DFT-PBE predicts that MnPt6Ni5 (P4/mmm, #123) has a magnetic moment of 0.78 μB per atom. Measurements on Sr (Fm-3m) find a volume of 56.32 Å³/atom (diffraction). SevenNet-l3i5 (machine-learned potential) predicts that bcc Sr has an average volume per atom of 51.6 Å3/atom. Experimentally, Fe0.3333Co0.3333Ni0.3333 (alloy, Fm-3m) at ambient pressure has a saturation moment per atom of 1.7 μB (5 K, SQUID magnetometry). DFT-PBEsol predicts that FeCoNi (I4mm, #107) (pressure: 8 GPa) has a magnetic moment of 1.60 μB per atom. MACE-MPA-0 (machine-learned potential) predicts that CsRb3Se6 (Cm, #8) (ε_biax = -4.5% in the (001) plane, all other strains zero) (remark: doubtful: it relaxed to a cell whose proportions differ from the given one's by over 8%) has an energy relative to the unstrained structure of 16.75 meV/atom and a mean in-plane stress σ_∥ (positive = tensile) of -1.784 GPa. PET-OMAD-S (machine-learned potential) gives TaSiC2 (P3m1, #156) (remark: without LO-TO splitting) a highest phonon wavenumber at q = 0 (without LO–TO splitting) of 746 cm⁻¹. DFT-r2SCAN gives CuMnAs (Pmm2, #25) a magnetic moment of 1.14 μB per atom. PBE0@PBE gives SnGe7Se8 (Cm, #8) (+1.6% (001) biaxial strain) a calculated minimum direct band gap of 2.338 eV. PET-OMAD-S (machine-learned potential) gives Hf6NbC4N3 (R3m, #160) (ε_biax = +2% in the (11-20) plane, all other strains zero) an energy relative to the unstrained structure of 16.61 meV/atom and a mean in-plane stress σ_∥ (positive = tensile) of 10.87 GPa. PET-OMat-S (machine-learned potential) gives LaAsP2 (C2/m, #12) (-1.5% (010) biaxial strain) an energy relative to the unstrained structure of 3.599 meV/atom and a mean in-plane stress σ_∥ (positive = tensile) of -1.804 GPa. DFT-PBE predicts that Co2GeSi (P21) (-1.5% uniaxial strain along [001]) has a cell parameter a of 6.421 angstrom, a lattice constant b of 4.552 angstrom, a unit-cell parameter c of 6.337 angstrom, a crystal density of 7.839 g cm⁻³, an average nearest-neighbour interatomic distance of 2.331 angstrom and a distance from cobalt to the closest atom in its first coordination shell of 2.283 angstrom. DFT-PBE predicts that TaCu (R-3m, #166) has a formation energy from the elements of 0.27 eV atom⁻¹. MACE-MPA-0 (machine-learned potential) predicts that NiPdGeSi (Pm, #6) (+2% (100) biaxial strain) has an energy relative to the unstrained structure of 6.142 meV/atom and a mean in-plane stress σ_∥ (positive = tensile) of 3.358 GPa. DFT-r2SCAN gives a sheet of AuCuO4F2 a conduction band minimum below the vacuum level of 6.04 eV. EAM (force field) predicts that TiCoAl2 (P4/mmm, #123) has a G_H of 41.92 GPa, a modulus of elasticity (Hill average) of 111.5 GPa, a C11 of 144.3 GPa, a C12 of 102.1 GPa, a C13 of 89.02 GPa and a C33 of 139.5 GPa. r²SCAN+rVV10 gives Mo4S5Se3 (Pm, #6) (Pm chemical order, 50% hetero-pairs) (remark: doubtful: it includes the strain energy of another functional's geometry) a formation energy from the elements of -0.93 eV atom⁻¹. Measurements on unstrained SiC (51-layer polytype, R3m) find a volume of 10.34 Å³/atom (diffraction). WC gives 4H-SiC (P6_3mc, #186) (+2.4% (0001) biaxial strain) an average volume per atom of 10.8 Å3/atom. PET-MAD-S 1.6 (machine-learned potential) gives SnGe (Imm2, #44) (+1.2% (100) biaxial strain) an energy relative to the unstrained structure of 2.266 meV/atom and a mean in-plane stress σ_∥ (positive = tensile) of 1.061 GPa. SevenNet-0 (machine-learned potential) predicts that MgCdZnO3 (P3m1, #156) has a lowest optical phonon frequency at Γ (imaginary shown as negative) of 34.78 cm⁻¹. HSE06@PBE gives HfSnO4 (Cmmm) (-2.25% biaxial strain in the (001) plane) a calculated minimum direct band gap of 4.373 eV. MACE-MPA-0 (machine-learned potential) predicts that PbSn9 (C2, #5) has an average volume per atom of 29.0 Å3/atom. DFT-PBE gives NiAg3Al3 (Cm) a formation energy from the elements of -0.19 eV atom⁻¹. PBE+D3(BJ) predicts that H2Sb2HfO6 (P-3m1) has a crystal density of 5.103 g cm⁻³, an average nearest-neighbour interatomic distance of 1.820 angstrom, a cell parameter a of 5.980 angstrom and a unit-cell parameter c of 5.464 angstrom. DFT-PBEsol predicts that Ni8GeSi7 (Cm, #8) (+1.6% (001) biaxial strain) (remark: doubtful) has an energy relative to the unstrained structure of 4.507 meV/atom. DFT-r2SCAN gives NiWO4 (P2/c, #13) (uniaxial strain ∥ [100]: +3%) (remark: not the ground state) a magnetic moment of 0.33 μB per atom.